* MgBe3Ge4P8 in C2, -2.25% biaxial strain in the (001) plane, other dimensions held: HSE12 calculated E$_g$^dir 1.790 eV
* HgMgS$_2$ in R3m: DFT (PBEsol) formation energy per atom -0.8 eV atom⁻¹
* BaCu2O2 in I41/amd: r2SCAN meta-GGA cell volume per atom 16 Å^3/atom [measured: volume 16.48 Å³/atom (diffraction)]
* C$_4$Nb$_2$TaTi in P3m1: MACE-MPA-0 (machine-learned potential) formation energy per atom -0.2 eV atom⁻¹
* B$_4$InPSb$_4$ in I$\bar{4}$: mBJ m$_h$* (harmonic average over directions) 0.278 m_0
* PPd$_5$ in C2/m, at the lattice parameters of Pd$_5$As: mBEEF electronic density of states near the Fermi level (within about 0.4 eV) 0.615 states/eV per atom
* Al$_3$CrO$_8$Zn$_2$ in R$\bar{3}$m: revTPSS largest atomic spin magnetic moment 2.825 Bohr magnetons
* Ti4AlCN2 in P-6m2: RPA@r2SCAN formation energy per atom -1.2 eV atom⁻¹
* Si in C2/m, (010) biaxial strain, ε = +2.4%: DFT-LDA electron effective mass 0.27 m_0 [measured: unstrained Si (phase not stated): electron mass 0.19 m_e (smallest effective mass)]
* Ca$_3$OZn in Pm$\bar{3}$m, (110) biaxial strain, ε = +2%: AM05 cell volume per atom 22 Å^3/atom
* MgSe$_3$TeZn$_3$ in Imm2: r2SCAN meta-GGA calculated E$_g$^dir 1.472 eV
* FeNi$_6$Zr in P4/mmm: DFT (PBEsol) (remark: without LO-TO splitting) highest optical phonon frequency at Γ 274 cm^-1